Calculated properties

Task: estimate the r²SCAN result for La6ScZn2 (space group C2/m).
Answer: V/N 30.7 Å3/atom

Task: estimate the r²SCAN result for LaPtAuSi2 (space group P4/nmm).
Answer: V/N 18.9 Å3/atom

Task: estimate the r2SCAN+rVV10 result for C18H16N2S4 (space group P21/c).
Answer: V/N 10.2 Å3/atom

Q: What does r2SCAN+rVV10 give for LiH2Cl (space group Amm2)?
A: The V/N is 16.8 Å3/atom.

Q: What does r2SCAN+rVV10 give for SnTaS3 (space group Pnma)?
A: The V/N is 21.6 Å3/atom.

Q: What does r2SCAN+U give for V4OF11 (space group P1)?
A: The V/N is 12.6 Å3/atom.

Task: estimate the r²SCAN result for La6Mg2CoNi (space group I4/m).
Answer: V/N 32.2 Å3/atom

Q: What does r²SCAN give for ZrAuIn2 (space group P4/mmm)?
A: The V/N is 20.6 Å3/atom.

Q: What does r2SCAN+rVV10 give for Rb3HfS3 (space group C2/m)?
A: The V/N is 32.8 Å3/atom.

Q: What does r²SCAN give for MgRh4Zn2Si (space group P4/mmm)?
A: The V/N is 13.3 Å3/atom.

Task: estimate the r²SCAN result for Ag3AmF7 (space group Cm).
Answer: V/N 16.1 Å3/atom

Q: What does r²SCAN give for HfTi4Mn (space group C2/m)?
A: The V/N is 16.6 Å3/atom.

Q: What does r²SCAN give for Li2MnS2 (space group Ibam)?
A: The V/N is 17.4 Å3/atom.

Q: What does r²SCAN give for HfSb2 (space group Pnnm)?
A: The V/N is 24.3 Å3/atom.
Experimentally, it has a volume of 24.00 Å³/atom (diffraction).

Q: What does r2SCAN+rVV10 give for ZrHI3 (space group Ima2)?
A: The V/N is 42.0 Å3/atom.

Q: What does r²SCAN give for CaY2SnO6 (space group R-3)?
A: The V/N is 14.1 Å3/atom.